formula  space group  observed  method  remark  result
monoclinic PbTi3O7 (001)/rhombohedral Sb2Te3 (0001) junction  -  -  r²SCAN+rVV10 with HSE06 band edges  -  hole barrier from PbTi3O7 into Sb2Te3 -2.12 eV; electron barrier from Sb2Te3 into PbTi3O7 0.955 eV
hexagonal MoS2 (0001)/tetragonal SnO2 (101) interface  -  -  r²SCAN+rVV10  -  ideal work of separation (W_sep) 0.450 J/m^2; shortest film–substrate distance 2.88 angstrom; dipole-induced potential shift at the interface -0.570 eV
monoclinic TiS3 (001)/cubic Si (100) interface, coincidence cell 3  -  -  r²SCAN+rVV10  -  shortest film–substrate distance 2.08 angstrom; dipole-induced potential shift at the interface 0.589 eV
bcc K (111) on a hexagonal ZnS (10-10) [4H polytype] substrate, coincidence cell 3  -  -  r²SCAN+rVV10 with HSE06 band edges  this method failed a lab check: a barrier's change between two metals on one substrate  E_c − E_F at the interface 1.33 eV; E_F − E_v at the interface 2.11 eV
cubic CoSi (100)/tetragonal AgTaF6 (001) interface  -  -  r²SCAN+rVV10  this method failed a lab check: work of separation  ideal work of separation (W_sep) 0.871 J/m^2
La2CrO6  C2/c  band gap 2.39 eV (powder, diffuse reflectance absorption edge)  HSE06  -  computed E_g 3.24 eV
trigonal SiO2 (10-11)/orthorhombic InI (010) junction, coincidence cell 2  -  -  r²SCAN+rVV10 with HSE06 band edges  -  hole barrier from SiO2 into InI -4.70 eV; electron barrier from InI into SiO2 1.75 eV
Ge/Si0.96875Sn0.03125 on Si0.25Ge0.75(001)  -  -  HSE06 + SOC  -  electron barrier from Ge into Si0.96875Sn0.03125 -0.660 eV; hole barrier from Ge into Si0.96875Sn0.03125 0.614 eV; computed bandgap of Ge 0.704 eV; computed bandgap of Si0.96875Sn0.03125 0.659 eV
GeH on SiH  -  -  r²SCAN+rVV10  -  interfacial binding energy (E_b) 5.35 meV Å⁻²; interlayer spacing 1.96 angstrom; interface dipole (ID) 0.0248 eV
hexagonal ZnO (11-20)/tetragonal AlInP2 (112) [zincblende (110)] junction  -  -  r²SCAN+rVV10 with HSE06 band edges  -  hole barrier from ZnO into AlInP2 -1.31 eV; electron barrier from AlInP2 into ZnO -0.971 eV
cubic LaSe (100)/orthorhombic PtSi (100) interface  -  -  r²SCAN+rVV10  -  ideal work of separation (W_sep) 2.15 J/m^2; shortest film–substrate distance 2.81 angstrom; contact potential difference Φ(LaSe) − Φ(PtSi) -2.88 eV
cubic ZnS (110)/rhombohedral NaHoS2 (10-14) interface  -  -  r²SCAN+rVV10  -  ideal work of separation (W_sep) 0.752 J/m^2; shortest film–substrate distance 2.44 angstrom; dipole-induced potential shift at the interface 1.39 eV